{"compound": "Pt4NiCuGa2", "space_group": "No. 123", "method": "DFT (PBEsol)", "remark": "doubtful: the cell is unstable against strain in DFT", "elastic stiffness c11 [GPa]": 343.6, "elastic stiffness c12 [GPa]": 116.1, "elastic stiffness c13 [GPa]": 192.4, "elastic stiffness c33 [GPa]": 329.5, "elastic stiffness c44 [GPa]": 87.79}
{"compound": "CoPd2Zn", "space_group": "No. 99", "system": "(001) biaxial strain, ε = -0.75%", "method": "DFT-LDA", "M_orb for the most magnetic atomic species [μ_B]": 0.087, "strain energy [meV/atom]": 0.535, "direction-averaged in-plane stress σip (positive for tension) [GPa]": -1.039}
{"compound": "Nb2Ti4Ta3", "space_group": "No. 164", "method": "DFT (PBEsol)", "electronic density of states near the Fermi level (within about 0.2 eV) [states/eV per atom]": 1.825}
{"compound": "Cd2SiO4", "space_group": "No. 139", "method": "DFT (PBEsol)", "VRH shear modulus G [GPa]": 74.35, "Young's modulus (Voigt–Reuss–Hill average) [GPa]": 197.9, "elastic stiffness c11 [GPa]": 283.9, "elastic stiffness c12 [GPa]": 143.7, "elastic stiffness c13 [GPa]": 157.7}
{"compound": "Mg3Zr4Al", "space_group": "No. 123", "method": "DFT (PBEsol)", "electronic density of states near the Fermi level (within about 0.2 eV) [states/eV per atom]": 0.785, "elastic stiffness c11 [GPa]": 80.60, "elastic stiffness c12 [GPa]": 83.94, "elastic stiffness c13 [GPa]": 79.91, "elastic stiffness c33 [GPa]": 89.93, "elastic stiffness c44 [GPa]": 64.66}
{"compound": "Hf4Pd2AgAu5", "space_group": "I4mm", "system": "I4mm order with 50% unlike pairs", "method": "DFT (PBEsol)", "volume per atom [A^3/atom]": 17}
{"compound": "CuAgCdSiSe2Te2", "space_group": "Ama2", "method": "hybrid DFT (HSE06)", "energy relative to the ordered C2 structure [meV/atom]": 7.052}
{"compound": "MgGeBi2", "space_group": "No. 123", "system": "at the lattice parameters of MgSnBi2", "method": "rSCAN", "calculated E_gap [eV]": 0.0}
{"compound": "K2NiBr4", "space_group": "No. 139", "method": "DFT (r2SCAN)", "magnetization M [Bohr magnetons per atom]": 0.3}
{"compound": "Fe3Sn", "space_group": "No. 223", "measured": "Fe3Sn (P63/mmc): ordered moment 2.27 μB (single crystal, for Fe, 2 K, SQUID saturation magnetisation per Fe)", "method": "DFT (r2SCAN)", "electronic density of states near the Fermi level (within about 0.2 eV) [states/eV per atom]": 0.365, "spin polarization P close to the Fermi level [%]": -38.61, "largest local magnetic moment (spin contribution) [μ_B]": 2.826}
{"compound": "Hf4Si2CN", "space_group": "No. 164", "method": "revTPSS", "electronic density of states near the Fermi level (within about 0.2 eV) [states/eV per atom]": 0.323}
{"compound": "ordered Si0.5Ge0.25Sn0.25", "space_group": "No. 25", "system": "(001) biaxial strain, ε = +4.5%", "method": "DFT (r2SCAN)", "volume per atom [A^3/atom]": 25}
{"compound": "TiPt4S4Se6", "space_group": "No. 156", "method": "SCAN+rVV10", "electronic density of states near the Fermi level (within about 0.4 eV) [states/eV per atom]": 0.178}
{"compound": "MnPd", "space_group": "P4/mmm", "measured": "MnPd (CuAuI type, P4/mmm): ordered moment 4.4 μB (for Mn, 298 K, neutron diffraction)", "method": "optB86b-vdW", "electronic density of states near the Fermi level (within about 0.4 eV) [states/eV per atom]": 0.531, "largest local magnetic moment (spin contribution) [μ_B]": 3.653}
{"compound": "CsH", "space_group": "No. 221", "method": "DFT-LDA", "remark": "doubtful", "directionally averaged hole effective mass (harmonic mean) [m_e]": 0.347}
{"compound": "KCu2PSe4", "space_group": "No. 23", "method": "hybrid DFT (HSE06)", "heat of formation [eV/atom]": -0.5}
{"compound": "CsCl-type IrAl", "method": "r2SCAN+rVV10", "volume per atom [A^3/atom]": 13}
{"compound": "SrTaNO2", "space_group": "No. 46", "method": "DFT (r2SCAN)", "directionally averaged hole effective mass (harmonic mean) [m_e]": 0.509}
{"compound": "MgLuNi2P2", "space_group": "P-3m1", "method": "hybrid DFT (HSE06)", "calculated E_gap [eV]": 0.0}
{"compound": "AgZnTe2", "space_group": "No. 122", "system": "-1.5% axial strain in the [110] direction", "method": "PET-OMat-S (machine-learned potential)", "volume per atom [A^3/atom]": 31}
{"compound": "C7H3F2As", "space_group": "No. 11", "method": "PET-MAD-S 1.6+D3(BJ) (machine-learned potential)", "remark": "doubtful: it relaxed to a cell whose proportions differ from the given one's by over 8%", "VRH shear modulus G [GPa]": 3.67, "Young's modulus (Voigt–Reuss–Hill average) [GPa]": 9.47, "ν_VRH": 0.290}
{"compound": "NaCa2Ga4", "space_group": "No. 71", "system": "(100) biaxial strain, ε = -2.25%", "method": "DFT (r2SCAN)", "longest Ca–X distance (X = first-shell neighbor) [Å]": 4.117, "relative change in the (100) interplanar spacing [%]": 5.904}
{"compound": "Tl3MnCl5", "space_group": "No. 140", "method": "r2SCAN+rVV10", "heat of formation [eV/atom]": -1.4}
{"compound": "La3Fe2N6", "space_group": "I4/mmm", "method": "DFT (PBEsol)", "calculated E_gap [eV]": 0.0}